* tongbaite (Cr$_3$C$_2$): DFT (PBE) atomic volume 9 Å3/atom [measured: volume 8.98 Å³/atom (diffraction)]
* β-FeSi$_2$: DFT (PBEsol) atomic volume 12 Å3/atom [measured: volume 12.54 Å³/atom (diffraction)]
* yellow-phase CsSnI$_3$, on the r2SCAN+rVV10 structure: DD-r2SCANH with spin-orbit coupling computed smallest valence-to-conduction band separation at the same k-point 3.19 eV
* corundum-type Co$_4$Nb$_2$O$_9$: DFT (r2SCAN) atomic volume 11 Å3/atom [measured: volume 10.96 Å³/atom (diffraction)]